{"formula": "KTP-type KSnO(AsO4)", "xc": "DFT-HSE06", "calculated band gap [eV]": 4.3}
{"formula": "TiSiO4", "sg": "F-43m, no. 216", "xc": "DD-r2SCANH", "excess of the least direct gap over the band gap by DD-r2SCANH [eV]": 0.26}
{"formula": "KGe3AsP2", "sg": "Pmc21, no. 26", "xc": "r2SCAN+rVV10", "shear modulus [GPa]": 14, "Young's modulus [GPa]": 37}
{"formula": "orthorhombic CaCl2", "sg": "Pnnm, no. 58", "xc": "DFT-r2SCAN", "net magnetic moment [μB per atom]": 0.0}
{"formula": "Hf3BN2", "sg": "Cmcm, no. 63", "xc": "DFT-PBEsol", "shear modulus [GPa]": 157, "Young's modulus [GPa]": 390}
{"formula": "Mg4Rh3Zn", "sg": "I4/mmm, no. 139", "xc": "DFT-r2SCAN", "bulk modulus [GPa]": 110}
{"formula": "Ba3(BO3)As", "sg": "P63/mmc, no. 194", "xc": "HSEsol", "volume [Å³ per atom]": 22, "observed": "volume = 22.50 Å³/atom (diffraction)"}
{"formula": "Nb2Mn3Ir", "sg": "P63/mmc, no. 194", "xc": "DFT-r2SCAN", "largest atomic moment [μB]": 3.07, "magnetisation [T]": 0.00, "size of the spin polarisation at Fermi level [%]": 0.00, "lead of parallel spins over the best other order [meV per magnetic atom]": -185}
{"formula": "NiAs-type PdTe", "case": "compare: mixture", "xc": "LDA against the same mixture relaxed again", "energy in LDA above the mixture of its competing phases [meV per atom]": 4}
{"formula": "CuAl2-type Ta2Ni", "sg": "I4/mcm", "case": "(101) surface, no spin", "xc": "DFT-r2SCAN", "work function [eV]": 4.3}
{"formula": "TiNbN2", "sg": "P63/mmc, no. 194", "xc": "DFT-r2SCAN", "density [g/cm³]": 6.94, "energy above competing phases [meV/atom]": 43, "cohesive energy [eV/atom]": 6.77, "states at Fermi level [per eV per atom]": 0.60}
{"formula": "Ni2O3", "sg": "R-3c, no. 167", "xc": "r2SCAN+U", "formation energy [eV per atom]": -0.9, "observed": "Ni2O3 (phase not stated): formation enthalpy = -489.5 kJ/mol"}
{"formula": "GaAl3N4", "sg": "Pm, no. 6", "case": "start: r²SCAN", "xc": "G0W0@r2SCAN", "least direct gap by G0W0 from r2SCAN [eV]": 5.53, "excess of the least direct gap over the band gap by G0W0 from r2SCAN [eV]": 0.00, "observed": "GaAl3N4 (alloy, P63mc): band gap = 5.2 eV (film, doped, 295 K, photoluminescence)"}
{"formula": "hexagonal ZrO", "sg": "P-62m, no. 189", "xc": "DFT (LDA)", "net magnetic moment [μB per atom]": 0.0}
{"formula": "HfZr", "sg": "P4/mmm, no. 123", "case": "spin polarisation off", "xc": "DFT-r2SCAN", "formation energy [eV per atom]": 0.1}
{"formula": "MgSeO4", "sg": "Cmcm, no. 63", "case": "(001)-oriented surface", "xc": "r2SCAN+rVV10", "surface energy [J/m²]": 0.9}